Calculations on a neutral O interstitial (O_i) in WIr3 [Pm-3m] (32-atom cell) with r²SCAN+rVV10 yield a DOS within ~0.4 eV of EF of 0.669 states/eV per atom.
With r2SCAN, we obtain for Ge substituting for Al in AgAlO2 [Pna21] (1 in 8) a lattice parameter a of 5.425 angstrom, a lattice parameter b of 7.033 angstrom, a c-axis length of 5.435 angstrom, a ⟨d⟩ from the doped site to its 4 NNs of 1.757 angstrom and a relative change in volume per atom of 1.808 %.
Calculations on BeHg2Te3 [Cmc21] with PBEsol yield a bulk modulus of 47 GPa.
With r2SCAN, we obtain for the neutral Al vacancy (V_Al) in Sr3Ga3Al2 [P21/m] (32-atom cell, from the pure elements) a defect formation energy of 1.50 eV.
Calculations on Cu2MnGeTe4 [Fmm2] with r2SCAN yield a DOS within ~0.4 eV of EF of 0.147 states/eV per atom, a spin polarization P close to the Fermi level of -12.36 % and a maximum local spin moment of 4.331 μ_B.
With r²SCAN+rVV10, we obtain for Mg on the Se site (Mg_Se) (site 1 of 2) in epsilon-InSe (1 in 16) a theoretical widest band gap in the vicinity of the Fermi level of 0.465 eV and a theoretical energy gap between occupied and unoccupied states of 0.000 eV. In the lab, undoped InSe (P-6m2) shows a band gap of 1.31 eV (4 K, near-band-edge photoluminescence peak).
Calculations on Fe3Ge2 [R-3m] with PBEsol yield a heat of formation of -0.20 eV per atom.
With PBEsol, we obtain for a neutral Sb vacancy in AuSnSb [P3m1] (27-atom cell, from the pure elements) a defect formation energy of 1.14 eV.